Within PBE+U, BaPbTi2O6 (space group P4/mmm) (on the lattice of BaPbZr2O6) is found to have a calculated E_g (direct) of 2.062 eV.
Mo4S7Se (space group Pm) (+2.25% uniaxial strain along [010], other dimensions held) was studied in HSE06@PBE, where its calculated E_g equals 1.22 eV.
Within MACE-MPA-0 (machine-learned potential), ordered NiSi0.25Ge0.75 (space group Pm) (+1% (010) biaxial strain) is found to have a V/N of 13.3 Å^3/atom.
A two-dimensional structure of ordered In0.5Ga0.5S was studied in GGA-PBE, where its ionization potential (IP) equals 6.30 eV.
Sr2ZrPbO6 (strontium zirconium lead oxide) (space group P4/m) was studied in MACE-MPA-0 (machine-learned potential), where its E_form equals -2.61 eV/atom.
intermetallic Mn2NiCu (space group R3m) was studied in r²SCAN, where its V/N equals 10.7 Å^3/atom.
Within GGA-PBE, intermetallic AuHgPb8 (space group C222) is found to have a theoretical density of 10.95 g/cm³, an average distance from each atom to its closest neighbor of 3.019 Å, a unit cell dimension a of 7.143 Å, a b of 12.19 Å, a unit cell dimension c of 7.156 Å and an average Pb-site bond length (4 nearest neighbors) of 3.193 Å.
Cs3NiF5 (cesium nickel fluoride) (space group P4/mbm) was studied in GGA-PBEsol, where its calculated E_g equals 1.21 eV.
HfWSiPd (space group Pmmm) was studied in GGA-PBE, where its transverse sound velocity v_t of the polycrystalline aggregate equals 2.355 km s⁻¹ and its Debye temperature from elastic constants equals 311.2 K.
Within PET-OMat-S (machine-learned potential), TaNbCrC3 (tantalum niobium chromium carbide) (space group Imm2) is found to have a Voigt–Reuss–Hill shear modulus of 147.8 GPa, a Hill-averaged Young's modulus of 374.4 GPa, a Poisson's ratio from the Hill-averaged bulk and shear moduli of 0.267, a longitudinal wave speed c_L in a polycrystal of 7.035 km s⁻¹, a transverse sound velocity v_t of the polycrystalline aggregate of 3.968 km s⁻¹ and a Debye temperature from elastic constants of 596.9 K.
alpha-quartz germanium(IV) oxide was studied in GGA-PBEsol, where its minimum optical phonon frequency ω_min at the Γ point (imaginary modes negative) equals 118.4 cm^-1, its ε_∞ (isotropic average) equals 3.176, its direction-averaged n(0) equals 1.782 and its linear birefringence (e-ray index minus o-ray index) equals 0.033. Experiment gives it a refractive index of 1.708 (crystalline, 4-coordinated Ge, at 589 nm, mean over crystal directions if anisotropic) and a size of the birefringence of 0.04 (hexagonal). Experiment gives GeO2 (P42/mnm) an electronic permittivity of 4.1 (in the basal plane).
RuNiSnSi (ruthenium nickel tin silicide) (space group Pmn21) was studied in GGA-PBE, where its mean density of states in a window of roughly ±0.2 eV centred on E_F equals 0.439 states/eV per atom.